First-principles data

Compound & Space group & Case & Method & Mean atomic volume [Å^3/atom] & experimental value \\
\hline
Fe$_{3}$Mn & C2/m & +1.5% [100] uniaxial strain & MACE-MPA-0 (machine-learned potential) & 10.9 & - \\
chalcopyrite copper gallium diselenide & - & (001)-plane biaxial strain: -1.5% & LDA & 20.7 & unstrained CuGaSe2 (I-42d): volume 21.76 Å³/atom (293 K, diffraction) \\
Hg$_{2}$Cd$_{4}$SSe$_{5}$ & P3m1 & - & Stillinger-Weber (force field) & 27.3 & - \\
In3GaSe4 & Cm & +1.2% uniaxial strain along [010] & PBE+D3(BJ) & 28.2 & - \\
ordered AlAs$_{0.5}$Sb$_{0.5}$ & R3m & (0001)-plane biaxial strain: +0.75% & PBE+D3(BJ) & 26.3 & - \\
PdCo3Ge2Si2 & Pm & - & PBEsol & 12.8 & - \\
CoNi3Si8 & Imma & - & GFN1-xTB (tight binding) & 14.9 & - \\
orthorhombic zinc germanium nitride & - & - & PET-OMat-S (machine-learned potential) & 11.7 & volume 11.40 Å³/atom (diffraction) \\
Cu$_{2}$Cr$_{6}$CN & Fm$\bar{3}$m & (111)-plane biaxial strain: +1.2% & PBEsol & 10.7 & - \\
Fe$_{2}$Ba$_{3}$O$_{5}$S & P4/mmm & - & MACE-MPA-0 (machine-learned potential) & 17.1 & - \\
SnTiCaSrO$_{6}$ & I$\bar{4}$ & - & PBE & 12.6 & - \\
TiNb3O8 & Immm & at 4 GPa & r2SCAN & 11.3 & - \\
yttrium orthoaluminate (YAlO$_{3}$) & Imma & -0.75% [100] uniaxial strain & PBEsol & 10.0 & unstrained YAlO3 (P63/mmc): volume 12.34 Å³/atom (diffraction) \\
GaScYN$_{3}$ & Imm2 & - & LDA & 11.5 & - \\
ordered Zr$_{0.4}$Ti$_{0.6}$N & I4/mmm & (001)-plane biaxial strain: -0.75% & PET-MAD-S 1.6 (machine-learned potential) & 10.6 & - \\
TlSbI4 & Cmmm & - & revPBE+D3(BJ) & 45.5 & - \\
Sn$_{3}$Cu$_{2}$AuNi$_{6}$ & P$\bar{3}$m1 & (0001)-plane biaxial strain: +1% & PBEsol & 13.5 & - \\
Al$_{2}$Ga$_{5}$SbAs$_{6}$ & R3m & under an applied pressure of 2 GPa & GFN1-xTB (tight binding) & 23.2 & - \\
orthorhombic K2TiTeO6 & Amm2 & - & PBEsol & 12.3 & - \\
SbNbTe$_{4}$ & Cmmm & - & PBE & 34.9 & - \\
vacancy-ordered double perovskite Cs2PtCl6 & Fm-3m & - & PBEsol & 29.3 & volume 29.35 Å³/atom (diffraction) \\
CuPt-ordered In$_{0.5}$Ga$_{0.5}$As & R3m & - & PET-OMat-S (machine-learned potential) & 26.8 & - \\
Ga$_{2}$In$_{5}$Sb$_{7}$ & R3m & - & MACE-MPA-0 (machine-learned potential) & 34.3 & - \\
Janus SnSSe & - & - & r2SCAN+rVV10 & 24.7 & - \\